{"compound": "ordered Cd0.2Hg0.6Mg0.2Te", "space_group": "R3m, rhombohedral", "system": "at 6 GPa", "method": "DFT-PBEsol", "volume per atom [Å³ per atom]": 30.6}
{"compound": "Zn3Al2O6", "space_group": "R3m, rhombohedral", "method": "hybrid DFT (HSE06)", "calculated smallest valence-to-conduction band gap at the same k-point [eV]": 3.470}
{"compound": "Fe7Pt", "space_group": "I4/mmm, tetragonal", "method": "DFT (r2SCAN)", "mean density of states in a window of roughly ±0.2 eV centred on E_F [states/eV per atom]": 0.390, "spin polarization near the Fermi level [%]": -35.14, "Hill-averaged shear modulus G_H [GPa]": 79.84, "modulus of elasticity (Hill average) [GPa]": 210.7, "elastic constant C11 [GPa]": 313.0, "elastic constant C12 [GPa]": 107.9}
{"compound": "Ru3Mo4", "space_group": "I4/mmm", "method": "optPBE-vdW", "volume per atom [Å³ per atom]": 15.4}
{"compound": "anti-La2O3-type Mg3N2", "system": "+1.5% biaxial strain in the (11-20) plane", "method": "r2SCANh", "calculated smallest valence-to-conduction band gap at the same k-point [eV]": 2.849, "experimental value": "unstrained Mg3N2 (Ia-3): band gap 2.8 eV"}
{"compound": "CCl2Se4", "space_group": "Pna21", "method": "DD-r2SCANH", "calculated bandgap [eV]": 2.92}
{"compound": "Ba2Y2O5", "space_group": "P21/c", "method": "DFT-PBEsol", "remark": "doubtful: the cell's symmetry or starting geometry may have kept it from a lower structure", "strong-absorption onset (α = 10 μm⁻¹) [eV]": 4.655, "589 nm reflectivity [%]": 9.886, "n(589 nm)": 1.917, "n(193 nm)": 2.273, "extinction coefficient κ (λ = 193 nm)": 1.111}
{"compound": "Hf4Ru3Co", "space_group": "Pmmm, orthorhombic", "method": "DFT-PBEsol", "magnetic moment per atom [Bohr magnetons per atom]": 0.08}
{"compound": "SrHOF", "space_group": "P6_3mc, hexagonal", "system": "+1.5% shear strain between [1-100] and [11-20]", "method": "hybrid DFT (HSE06)", "remark": "doubtful", "direction-averaged hole mass m_h (harmonic mean) [m₀]": 7.822}
{"compound": "LaAu2ScO4", "space_group": "C2/m, monoclinic", "method": "DFT (r2SCAN)", "heat of formation [eV per atom]": -2.39}
{"compound": "In3Al4P4As3", "space_group": "R3m, rhombohedral", "method": "DFT-PBEsol", "heat of formation [eV per atom]": -0.34}
{"compound": "Ti2CoIrGe2", "space_group": "Pmc2_1, orthorhombic", "method": "r2SCAN+rVV10", "heat of formation [eV per atom]": -0.69}
{"compound": "RuFe2AlC", "space_group": "P4/mmm, tetragonal", "system": "spins parallel", "method": "DFT (r2SCAN)", "magnetic moment per atom [Bohr magnetons per atom]": 0.75}
{"compound": "ordered Sn0.5Ge0.5SSe", "space_group": "Cm, monoclinic", "system": "+2% biaxial strain in the (100) plane, other dimensions held", "method": "r2SCAN+D3(BJ)", "remark": "doubtful", "CBM effective mass [m₀]": 0.33}
{"compound": "Ag3P11", "space_group": "Cm, monoclinic", "system": "+1% biaxial strain in the (100) plane", "method": "DFT (r2SCAN)", "remark": "doubtful: the result may have an error that comes from the set-up or the analysis", "longest P–X distance (X = first-shell neighbor) [Å]": 2.579}
{"compound": "NpNi2", "space_group": "R-3m", "system": "+1.5% uniaxial strain along [0001], other dimensions held", "method": "DFT (r2SCAN)", "mean density of states in a window of roughly ±0.4 eV centred on E_F [states/eV per atom]": 1.149, "E_strained − E_unstrained [meV atom⁻¹]": 2.429, "uniaxial normal stress (compression negative) [GPa]": 3.458}